First-principles data

## rock-salt calcium telluride
hybrid DFT (HSE06) results
theoretical energy band gap: 2.25 eV
lab value: optical gap = 4.1 eV

## SnGeTe2 in R3m, Sb substituting for Ge (site 1 of 2), 1 in 8
DFT-PBE results
remark: doubtful: it includes the strain energy of another functional's geometry
energy of substitution: 0.60 eV

## calcium fluoride in Fm-3m
DFT (LDA) results
lattice constant a: 5.332 Å
lab value: a = 5.46 Å (cubic)

## SnPbGe2 in Pmn21, (100) surface, 4.4 Å film
DFT (LDA) results
theoretical minimum vertical band gap: 0.361 eV

## bcc Fe in Im-3m
RPBE results
magnetic moment: 2.25 Bohr magnetons per atom
lab value: saturation moment per atom = 2.22 μB (from saturation magnetisation)

## orthorhombic magnesium silicon nitride in Pna2$_1$, neutral missing N atom (site 2 of 2), 32-atom cell
DFT-PBE results
total spin magnetic moment of the cell: 0.999 Bohr magnetons
largest single-site spin moment (m$_{max}$): 0.139 Bohr magnetons

## ordered Ta$_{0.5}$Nb$_{0.5}$As$_{0.5}$P$_{0.5}$ in Imm2, (100) surface, 6.7 Å film
DFT-PBEsol results
density of states within about 0.2 eV of the Fermi energy: 0.526 states/eV per atom

## AlGa$_2$PAs$_2$ in I-4m2, (100) surface, 7.9 Å film
HSE06@PBE results
ionization potential (IP): 5.59 eV